DFT results

With PBEsol, we obtain for NaCl-type ScSe (-0.75% uniaxial strain along [110]) (remark: doubtful) a dimensionless electron–phonon coupling λ_el-ph of 1.068 and a conduction-electron mean free path at 300 K of 2.094 nm.
Calculations on zinc-blende AlP with PET-OMAD-S (machine-learned potential) yield a Poisson's ratio (Hill) of 0.279, a longitudinal sound velocity v_l (polycrystalline) of 7.724 km s⁻¹, a S-wave velocity of the polycrystalline material of 4.277 km s⁻¹ and an elastic Debye temperature θ_D of 518.6 K. In experiments on it, the Debye temperature is 687 K (300 K).
Calculations on omeiite (OsAs2) with PBEsol yield a hole effective mass (harmonic mean over directions) of 1.146 m_0, a polycrystalline shear modulus in the Voigt-Reuss-Hill approximation of 127.8 GPa, a Young's modulus E in the Hill approximation of 311.9 GPa, a Poisson's ratio (Hill) of 0.221 and a longitudinal sound velocity v_l (polycrystalline) of 5.652 km s⁻¹.
With HSE06+D3(BJ), we obtain for Cl2 Ti1 (Fm-3m) a largest on-site spin moment of 1.616 μ_B.
With AM05, we obtain for ε-Ti2N (P42/mnm) (+3.6% biaxial strain in the (001) plane) a N(E) within ~0.2 eV of E_F of 0.498 states/eV per atom.
With PBEsol, we obtain for Ti (P6/mmm) (-0.5% uniaxial strain along [1-100]) a N(E) within ~0.2 eV of E_F of 0.946 states/eV per atom, an avg. Fermi velocity v_F of 2.331 10⁵ m/s, an isotropically averaged Drude plasma energy of 3.302 eV, an orientationally averaged ρλ figure of merit of 13.72 10⁻¹⁶ Ω m², an E_strain of 0.228 meV/atom and a uniaxial tensile stress (negative in compression) of -0.825 GPa. As measured, unstrained Ti (P63/mmc) has a plasma energy of 2.52 eV (Drude fit by eye to infrared optical constants).
With PET-OMAD-S (machine-learned potential), we obtain for C2 Hf1 Nb1 (P4/mmm) a compression modulus of 254 GPa.
Calculations on C2 Sc1 (P6/mmm) (on the lattice of ScB2) with WC yield a N(E) within ~0.2 eV of E_F of 0.515 states/eV per atom and an avg. Fermi velocity v_F of 5.752 10⁵ m/s.
With r2SCAN, we obtain for wurtzite BeS a hole effective mass (harmonic mean over directions) of 0.586 m_0.
Calculations on AlB2-type HfB2 (P6/mmm) with MACE-MPA-0 (machine-learned potential) yield a volume per atom of 10.0 Å³ per atom. In the lab, it shows a volume of 9.90 Å³/atom (diffraction).
With LDA, we obtain for rutile-type SiO2 a hole effective mass (harmonic mean over directions) of 1.202 m_0, a polycrystalline shear modulus in the Voigt-Reuss-Hill approximation of 220.5 GPa, a Young's modulus E in the Hill approximation of 536.0 GPa, an elastic tensor component C11 of 452.6 GPa and an elastic tensor component C12 of 226.7 GPa. Measurements on SiO2 (P42/mnm) find a shear modulus of 220.3 GPa (single crystal, Hill average of measured single-crystal constants), a Young's modulus of 536.16 GPa (stishovite, 298 K, isotropic aggregate average from single-crystal elastic constants), a C11 of 453 GPa (stishovite (rutile structure), 298 K) and a C12 of 211 GPa (stishovite (rutile structure), 298 K).
Calculations on La1 Li3 (Pm-3m) with PET-OMAD-S (machine-learned potential) yield a highest Gamma-point phonon wavenumber of the calculated cell of 272.5 cm^-1.
Calculations on In2 Li1 Ru1 (Fm-3m) with PET-OMAD-S (machine-learned potential) yield a volume per atom of 16.6 Å³ per atom. Experimentally, In2 Li1 Ru1 (Fm-3m) has a volume of 16.69 Å³/atom (diffraction).
With PBEsol, we obtain for cubic GaSb a compression modulus of 52 GPa. In experiments on it, the bulk modulus is 56.35 GPa (298 K, ultrasonic wave velocities).
With PBEsol, we obtain for ZnTe (F-43m) a theoretical density of 5.767 g cm⁻³, an average nearest-neighbor distance of 2.623 Å, a lattice constant a of 6.057 Å and an avg. NN distance at the Zn site (4 neighbors) of 2.623 Å. Experiment gives it a density of 5.51 g/cm³ (cubic, 298 K) and a = 6.101 Å (powder, X-ray diffraction).
Calculations on MgGeN2 (R-3m) (+3% biaxial strain in the (0001) plane) with GW (G0W0 from PBE) yield a theoretical energy gap of 3.01 eV. In the lab, MgGeN2 (Pna21) shows a band gap of 4.28 eV (film, optical transmittance).
Calculations on cubic CsCdCl3 (Pm-3m) (at 1.5 GPa) with r2SCAN yield a volume per atom of 28.0 Å³ per atom. When CsCdCl3 (Pm-3m) at ambient pressure is measured, the volume is 28.12 Å³/atom (diffraction).
With PBE, we obtain for Al1 Cu1 Rh1 Ti1 (P4mm) a N(E) within ~0.2 eV of E_F of 0.780 states/eV per atom and an avg. Fermi velocity v_F of 3.070 10⁵ m/s.
Calculations on L12 TiPd3 with PET-OMAD-S (machine-learned potential) (remark: without LO-TO splitting) yield a highest optical phonon frequency at Γ of 210 cm^-1.
With LDA, we obtain for AlBN2 (P-4m2) (remark: doubtful) a hole effective mass (harmonic mean over directions) of 0.924 m_0.
With PBEsol, we obtain for Mg1 O1 (Fm-3m) (+3% shear strain between [001] and [110]) a Poisson's ratio (Hill) of 0.187, a longitudinal sound velocity v_l (polycrystalline) of 9.520 km s⁻¹, a S-wave velocity of the polycrystalline material of 5.907 km s⁻¹ and an elastic Debye temperature θ_D of 919.7 K. Experiment gives Mg1 O1 (periclase, Fm-3m) a transverse speed of sound of 6.05 km/s (298 K, isotropic aggregate (VRH)). Experiment gives unstrained Mg1 O1 (Fm-3m) a Poisson's ratio of 0.173 (isotropic-solid value) and a Debye temperature of 946 K (limit as T approaches 0 K). Experiment gives unstrained Mg1 O1 (rock salt, Fm-3m) a longitudinal speed of sound of 9.708 km/s (298 K, Hill average from single-crystal constants, ultrasonic pulse).
With PBEsol, we obtain for ScInN2 (R-3m) a static dielectric constant κ of 42.9.
With PBE, we obtain for Ta3Ru2Al (P4/mmm) a N(E) within ~0.2 eV of E_F of 0.690 states/eV per atom.
Calculations on defect chalcopyrite ZnGa2S4 (I-4) (on the lattice of CdGa2S4) with BLYP+D3(BJ) yield a hole effective mass (harmonic mean over directions) of 0.509 m_0.